| Formula | Symmetry | Case | Method | Remark | Result | expt. |
|---|---|---|---|---|---|---|
| Pt3Sn2 | Cmcm, #63 | (111) slab | r2SCAN | - | electron work function 4.79 eV | - |
| diamond cubic Si | Fd-3m, #227 | - | r2SCAN | - | G 69 GPa; elastic modulus (E) 166 GPa | shear modulus 64 GPa (300 K), Young's modulus 160 GPa (roughly) |
| InO(OH) | Pmn2_1, #31 | (010) slab | DD-RSH-CAM, as a correction to r²SCAN+rVV10 | about 1.2 eV more on a face of like energy | depth of the valence band maximum below the vacuum level from DD-RSH-CAM 7.20 eV; electron affinity χ calculated with DD-RSH-CAM 2.16 eV | - |
| AlGeO3 | P-31m, #162 | - | r²SCAN+rVV10 | - | ΔEf -2.51 eV per atom | - |
| HfTa3Ga2 | Fmm2, #42 | (131) slab | r2SCAN | - | surface energy σ 2.45 J m⁻² | - |
| Mg2C3 | Pnnm | interstitial Se | the study of a defect (r²SCAN, against HSE06's band edges) | - | energy of formation of the defect with the Fermi energy at the gap centre, in the growth limit that favours it 5.58 eV; energy to form the interstitial from its elemental reservoir at a mid-gap Fermi level 2.63 eV | - |
| BaIr2 | P6/mmm, #191 | - | r2SCAN | - | V/N 25.9 A^3/atom | - |
| La4AuGe3 | Pmm2 | - | r2SCAN | - | ΔEf -0.91 eV per atom | - |
| Sr7PbRh8Te8O48 | P1, #1 | - | r2SCAN | - | V/N 14.1 A^3/atom | - |
| Bi3TaO7 | P-1, #2 | - | an optimally tuned hybrid with spin-orbit coupling | - | calculated bandgap 3.60 eV | - |
| SrCaSi | Pnma, #62 | - | r2SCAN | - | magnetic moment 0.00 μB/atom | - |
| ZrMoO4 | I4_1/amd, #141 | - | HSE06 | - | calculated direct band gap 3.27 eV | - |